DFT results

[DFT (PBEsol)] SnSe2 (P42/mnm): lowest optical phonon at the zone centre (negative if imaginary) = -77.61 cm⁻¹
[DFT (PBE)] phenacite-type Ge3N4, +3% equibiaxial strain in (0001), other strain components zero: lowest optical phonon at the zone centre (negative if imaginary) = 106.1 cm⁻¹
[PW91] LaZnPO (P4/nmm, no. 129), (100) plane strained biaxially by +1%: lowest optical phonon at the zone centre (negative if imaginary) = 68.96 cm⁻¹
[MACE-MPA-0 (machine-learned potential)] SnCO4 (P321, no. 150): lowest optical phonon at the zone centre (negative if imaginary) = -503.5 cm⁻¹
[SevenNet-l3i5 (machine-learned potential)] NaBiNb2O6 (Fm-3m, no. 225): lowest optical phonon at the zone centre (negative if imaginary) = -144.2 cm⁻¹
[PET-MAD-S 1.6 (machine-learned potential)] ordered InTe0.5S0.5 (Fmmm, no. 69): lowest optical phonon at the zone centre (negative if imaginary) = -44.64 cm⁻¹
[DFT (PBE)] ZrO2 (P42/nmc), +3.6% biaxial strain in the (001) plane: lowest optical phonon at the zone centre (negative if imaginary) = -75.39 cm⁻¹, mean electronic relative permittivity = 5.591, long-wavelength refractive index (mean over directions) = 2.365, birefringence (extraordinary less ordinary index) = -0.246; vs experimental value: ZrO2 (tetragonal, P42/nmc): refractive index = 2.05 (film, visible region, approximate); unstrained ZrO2 (baddeleyite, P21/c): size of the birefringence = 0.07 (greatest minus least index); unstrained ZrO2 (tetragonal, P42/nmc): electronic permittivity = 4.9 (orientation average)
[GFN1-xTB (tight binding)] wurtzite GaAs (P63mc), +2.4% biaxial strain in the (0001) plane, other dimensions held: lowest optical phonon at the zone centre (negative if imaginary) = 49.77 cm⁻¹
[RPBE] MgAlCH (P4/mmm, no. 123), uniaxial strain ∥ [110]: +0.75%: lowest optical phonon at the zone centre (negative if imaginary) = 189.9 cm⁻¹
[PET-OMAD-S (machine-learned potential)] TaTe4 (P4/mcc): lowest optical phonon at the zone centre (negative if imaginary) = 66.31 cm⁻¹
[PET-MAD-S 1.6 (machine-learned potential)] K3TiF7 (P4/mbm, no. 127): lowest optical phonon at the zone centre (negative if imaginary) = -50.38 cm⁻¹
[DFT (PBEsol)] ordered Mg0.5Hg0.5S (R3m, no. 160), +3% equibiaxial strain in (0001), other strain components zero: lowest optical phonon at the zone centre (negative if imaginary) = 49.20 cm⁻¹
[DFT-LDA] NaTaSO2 (P4/mmm, no. 123): lowest optical phonon at the zone centre (negative if imaginary) = -149.8 cm⁻¹
[PBE+D3(BJ)] NbWS4 (P-6m2, no. 187), (0001) plane strained biaxially by +4.5%: lowest optical phonon at the zone centre (negative if imaginary) = 24.11 cm⁻¹
[DFT (PBEsol)] 4H-SiC, at 9 gigapascals: lowest optical phonon at the zone centre (negative if imaginary) = 188.2 cm⁻¹, mean electronic relative permittivity = 7.065; vs experimental value: SiC (4-layer polytype, P63mc) at ambient pressure: electronic permittivity = 6.78 (along c, fit to measured refractive indices)
[GFN1-xTB (tight binding)] PtS2, sheet: lowest optical phonon at the zone centre (negative if imaginary) = 252.5 cm⁻¹